Calculated properties

Q: What does HSE06 give for the (100) Nb1 Rh2 Zn1 surface (I4/mmm) (film 8.1 angstroms in thickness)?
A: The work function is 4.37 eV.

Experimentally, Bi1 Cu1 S2 (Pnma) has a band gap of 1.65 eV.
Q: What does HSEsol give for Bi1 Cu1 S2 (Fdd2)?
A: The theoretical band gap is 0.95 eV.

Q: What does r²SCAN give for In substituting for Ge (8-fold site) in PdNi5PtGe4 (P3m1) (1 in 12)?
A: The lattice parameter a is 3.944 Å, the cell parameter along the c axis is 11.16 Å, the mean dopant-site bond length (CN = 8) is 2.659 Å and the atomic volume change ΔΩ/Ω0 is 1.010 %.

When Br2 Yb1 (Pnnm) is measured, the volume is 33.46 Å³/atom (diffraction).
Q: What does PBEsol give for Br2 Yb1 (Pbca)?
A: The atomic volume is 28.2 A^3/atom.

Task: estimate the HSE06 result for neutral B at an interstitial site in Se4 Ta2 Te2 W1 (P3m1) (pure-element reservoirs, 36-atom supercell) (remark: doubtful: it includes the strain energy of another functional's geometry).
Answer: defect formation energy 1.01 eV

Task: estimate the r²SCAN result for Al substituting for Hg in HgGa2S2Se2 (P1) (1 in 5).
Answer: lattice parameter a 5.669 Å, unit-cell edge length b 5.705 Å, cell parameter along the c axis 6.596 Å, mean dopant-site bond length (CN = 4) 2.371 Å and atomic volume change ΔΩ/Ω0 -0.184 %

Task: estimate the HSE06 result for a neutral Si-on-Sn antisite in Si4 Sn1 (I-4m2) (30-atom supercell, Sn-rich conditions) (remark: doubtful: it includes the strain energy of another functional's geometry).
Answer: defect formation energy -0.54 eV

Q: What does r²SCAN give for La4 N4 S1 Te3 Ti2 (Amm2)?
A: The theoretical band gap is 0.37 eV.

Task: estimate the r²SCAN+SOC result for the (010) Ga1 Ni1 V4 surface (Cmmm) (film 12.4 angstroms in thickness).
Answer: work function 5.15 eV

Task: estimate the BEEF-vdW result for a (100)-oriented slab of Ag1 Ga1 Sc1 (~9 Å thick ({11-20} of the parent hexagonal lattice), outermost Ag replaced by Au).
Answer: work function 4.57 eV

Task: estimate the r²SCAN result for Ag1 Pd15 Sn4 (P4/mmm).
Answer: lattice parameter a 4.004 Å and cell parameter along the c axis 19.86 Å

Q: What does HSE12s give for a sheet of Hf5Se6Te4 (Cm) (1 layer) (remark: doubtful: this k-mesh is coarse for a metal)?
A: The conduction band minimum below the vacuum level is 4.79 eV.